First-principles data

| compound | symmetry | system | lab value | theory | κ$_{L}$ along the c axis at room temperature from the phonon BTE with PBEsol [W/m-K] |
|---|---|---|---|---|---|
| AgInTe$_{3}$Zn | I$\bar{4}$2d, No. 122 | temperature: 300 | - | PBEsol | 2.41 |
| chalcopyrite CuGaTe$_{2}$ | - | temperature: 300 | thermal conductivity 8 W/(m K) (polycrystal, 295 K, laser flash with Dulong-Petit heat capacity) | PBEsol | 12.79 |
| BaS$_{4}$Y$_{2}$ | Pnma, No. 62 | temperature: 300 | - | PBEsol | 2.17 |
| huntite-type B$_{4}$Ga$_{3}$O$_{12}$Y | - | temperature: 300, grain: 20 | - | PBEsol | 4.40 |